DFT results

We ran DFT (PBEsol) on a molybdenum-on-tungsten substitution (Mo(W)) in Nb3WC4 (R-3m, no. 166) (1 in 4) and found that its substitution energy is -0.16 eV.

We ran hybrid DFT (HSE06) on the neutral oxygen interstitial (O(i)) in Y3Pt12Sn (P4/mmm, no. 123) (32-atom cell, from the pure elements) (remark: doubtful: it includes the strain energy of another functional's geometry) and found that its formation energy is 1.00 eV.

We ran mBEEF on boron incorporated on the zinc sublattice (site 1 of 4) in Cd2Zn4SeTe5 (P1) (1 in every 8 substituted) (remark: doubtful: it includes the strain energy of another functional's geometry) and found that its substitution energy is 3.54 eV.

We ran HSE06+D3(BJ) on a sheet of InGaSe3 (Cmc21) (1 layer) and found that its ionization potential is 6.70 eV.

We ran BEEF-vdW on a (001)-oriented film of TiCo (about 8 Å thick, with Ir for the outermost Co) and found that its work function is 4.80 eV.

When the (11-20) surface of LaRh2CoGa4 (R-3m) (4.2 Å film) is calculated with DFT (r2SCAN), the work function is 3.91 eV.

When NbMoCN (P-6m2, no. 187) is calculated with BEEF-vdW, the density of states within about 0.4 eV of the Fermi level is 0.373 states/eV per atom.

We ran DFT (r2SCAN) on the neutral oxygen interstitial (O(i)) in Ba6PN2 (P-1, no. 2) (36-atom cell, from the pure elements) and found that its formation energy is -4.82 eV.

We ran DFT (PBEsol) on a (0001)-oriented film of Mn3Fe (about 12 Å thick ({0001} on the underlying hexagonal axes), with Co for the outermost Fe) and found that its density of states within about 0.2 eV of the Fermi level is 1.268 states/eV per atom.

We ran DFT-LDA on an iridium-on-aluminum substitution (Ir(Al)) in chalcopyrite copper aluminum selenide (1 in 10) (remark: doubtful: it includes the strain energy of another functional's geometry) and found that its substitution energy is 3.90 eV.

We ran hybrid DFT (HSE06) on a neutral zinc vacancy defect (Vac(Zn)) (site 1 of 3) in MgCd2Zn3S6 (Cm, no. 8) (36-atom cell, from the pure elements) (remark: doubtful: it includes the strain energy of another functional's geometry) and found that its formation energy is 5.41 eV.

We ran PET-OMat-S (machine-learned potential) on MgYPt4Al2 (R-3m, no. 166) and found that its elastic constant C44 is 49.62 GPa, its Poisson's ratio (Hill average) is 0.335, its longitudinal speed of sound in a polycrystal is 4.038 km/s, its transverse speed of sound in a polycrystal is 2.012 km/s and its elastic Debye temperature is 260.2 K.

In experiments on undoped MoO3 (orthorhombic alpha-MoO3, Pnma), the band gap is 3.2 eV. When a hafnium-on-molybdenum substitution (Hf(Mo)) (site 2 of 2) in β′-molybdic anhydride (1 in 8) is calculated with hybrid DFT (HSE06) (remark: doubtful: the cell isn't fully relaxed), the computed widest gap near the Fermi level is 2.110 eV, the computed gap between filled and empty levels is 2.110 eV, the net spin moment of the cell is 2 μB and the largest spin moment on one atom is 0.829 μB.

When ordered In2.5Ga0.5N2Sb (Cm, no. 8) is calculated with hybrid DFT (HSE06), the density of states within about 0.4 eV of the Fermi level is 0.097 states/eV per atom.

When a bismuth-on-antimony substitution (Bi(Sb)) in Heusler MgPd2Sb (1 in 8) is calculated with DFT (r2SCAN), the substitution energy is 0.53 eV.

Experimentally, undoped ZnS (P63mc) has a band gap of 3.87 eV. We ran HSE06@PBE on the neutral zinc self-interstitial (Zn(i)) in wurtzite zinc monosulfide (36-atom cell) and found that its computed widest gap near the Fermi level is 1.829 eV and its computed gap between filled and empty levels is 1.575 eV.

When a neutral Sn vacancy in Sr3Ir4Sn4 (I-42m) (33-atom cell) is calculated with vdW-DF-C09, the density of states within about 0.4 eV of the Fermi level is 0.540 states/eV per atom.

We ran DFT (r2SCAN) on a phosphorus-on-selenium substitution (P(Se)) (site 1 of 7) in Cd5Zn2Se7 (Cm, no. 8) (1 in 21) and found that its substitution energy is 2.22 eV.

We ran DFT (r2SCAN) on a (010)-oriented Hf2Te3 surface (P21/m, no. 11) (9.7 Å film) and found that its mean distance to the nearest neighbour is 2.773 Å, its distance between the film's outermost nuclei is 8.868 Å and its shortest distance between two atoms is 2.697 Å.

We ran SevenNet-l3i5 (machine-learned potential) on a neutral oxygen vacancy defect (Vac(O)) (site 2 of 8) in ordered Mg0.125Cd0.25Zn0.625O (Pm, no. 6) (32-atom cell, from the pure elements) and found that its formation energy is 3.99 eV.

When a (101)-oriented ordered Sr0.5Ca1.5Zn surface (P4/mmm, no. 123) (14.3 Å film) is calculated with DFT (PBEsol) (remark: doubtful), the density of states within about 0.2 eV of the Fermi level is 1.014 states/eV per atom.

We ran DFT (r2SCAN) on a (110)-oriented TiIrO4 surface (I41md, no. 109) (9.3 Å film) and found that its mean distance to the nearest neighbour is 1.861 Å, its distance between the film's outermost nuclei is 8.993 Å and its shortest distance between two atoms is 1.790 Å.

We ran r2SCAN+D3(BJ) on a nitrogen-on-sulfur substitution (N(S)) (next to 2 Mo and 1 Nb) in NbMo3S3Se5 (Cm, no. 8) (1 in 6) (remark: doubtful: the average over energy may be far from the value at the Fermi level itself, and can even change the other way) and found that its density of states within about 0.4 eV of the Fermi level is 0.309 states/eV per atom.

We ran HSE12 on the neutral boron interstitial (B(i)) in Mg2NiIn8 (P4/mmm, no. 123) (33-atom cell) and found that its density of states within about 0.4 eV of the Fermi level is 0.338 states/eV per atom.

When Ta3WSe8 (Cm, no. 8) is calculated with HSE06+D3(BJ), the density of states within about 0.4 eV of the Fermi level is 0.307 states/eV per atom.

We ran PET-OMAD-S (machine-learned potential) on a gallium-on-aluminum substitution (Ga(Al)) (6-fold site) in Ca3Mg2Al7 (C2/m, no. 12) (1 in 21) and found that its substitution energy is -0.21 eV.

We ran hybrid DFT (HSE06) on a (001)-oriented surface of TlCl (thallium monochloride) (Fm-3m, no. 225) (9.5 Å film) and found that its mean distance to the nearest neighbour is 3.172 Å, its distance between the film's outermost nuclei is 6.368 Å and its shortest distance between two atoms is 3.159 Å.

Experimentally, undoped WO3 (P21/c) has a band gap of 2.6 eV. We ran DD-r2SCANH on a strontium-on-tungsten substitution (Sr(W)) (site 2 of 2) in gamma-tungstia (1 in 8) and found that its computed widest gap near the Fermi level is 2.598 eV, its computed gap between filled and empty levels is 2.598 eV, its net spin moment of the cell is 4 μB and its largest spin moment on one atom is 1.139 μB.

We ran DFT (r2SCAN) on a chlorine-on-oxygen substitution (Cl(O)) (next to 2 Si) in V2Si2O7 (Fd-3m, no. 227) (1 in 28) and found that its lattice constant a is 9.244 Å, its mean distance from the doped site to its 2 nearest neighbours is 2.196 Å and its change in volume per atom is 4.189 %.

We ran DFT (PBEsol) on the (010) surface of Ir2NiCu2Al5 (Amm2) (4.2 Å film) and found that its surface energy is 1.70 J/m2.

When a (100)-oriented WCoPt2 surface (I4/mmm, no. 139) (3.8 Å film) is calculated with DFT (r2SCAN), the surface energy is 2.30 J/m2.

We ran hybrid DFT (HSE06) on a (100)-oriented CuSbSe surface (Pmn21, no. 31) (3.8 Å film) (remark: doubtful: this k-mesh is coarse for a metal) and found that its electron affinity is 4.25 eV.